We ran BEEF-vdW, on RPBE's structures on a Zr₃Hg(100) slab (Pm3̄n) (slab: large) and found that its H adsorption energy (BEEF-vdW) is -0.98 eV.
When cadmium germanium diphosphide chalcopyrite (against: InP) is calculated with G0W0 from r2SCAN, the calculated QP gap at the G0W0 level is 1.72 eV. In experiments on it, the band gap is 1.72 eV (chalcopyrite, 300 K, direct, undoped).
When a Sr₂ScIrO₆(311̄) slab (C2/m) is calculated with DFT-r2SCAN, the surface formation energy is 1.5 J/m2.
We ran r2SCANh on Ca₂₄ZrTi₃O₃₂ (Pm3̄m) and found that its volume per atom is 14 A^3/atom.
When a neutral Nb vacancy in Ba3MgNb2O9 (P-3m1) is calculated with DFT-r2SCAN, the net moment change per monovacancy (ΔM_vac) is 1 μB.
We ran DD-RSH-CAM with spin-orbit coupling on HgZnTe₂ (P4̄m2) and found that its calculated VBM–CBM gap is 1.0 eV.
We ran r2SCAN+U+rVV10 on copper(I) chromite (R3̄m) and found that its calculated direct gap Eg^dir is 2.65 eV. Experimentally, CuCrO2 (R-3m) has a smallest direct gap of 3.24 eV (powder, 295 K, diffuse reflectance).
We ran DD-RSH-CAM with spin-orbit coupling on Ba₃Lu₂O₆ (I4/mmm) and found that its calculated bandgap difference (lowest direct − fundamental, DD-RSH-CAM) is 0.00 eV.
When In₄GeS₄ (Pa3̄) is calculated with DFT-r2SCAN, the density is 4.71 g/cm³, the energy relative to the most stable decomposition products is -16 meV per atom and the atomisation energy per atom is 3.45 eV per atom.
When the (11-2) surface of CsAuTe2Se (C2/c) is calculated with r2SCAN+rVV10, the surface formation energy is 0.3 J/m2.
We ran DFT-r2SCAN on Ca₃Nb₃B₁₂F (P6̄2m) (non-spin-polarized) and found that its density is 4.55 g/cm³, its atomisation energy per atom is 5.94 eV per atom and its D(EF) is 0.325 per eV per atom.
When NaPaO₃ (Pm3̄m) is calculated with r2SCAN, without spin-orbit coupling, over all directions, the electron effective mass is 3.27 m_e.